Gd3S4 (I-43d): theory against experiment

### Lattice constant a
| source | value | notes |
|---|---|---|
| DFT (PBEsol) | 8.286 Å | calculated |
| measured | 8.37 Å | polycrystal, 295 K, powder X-ray diffraction |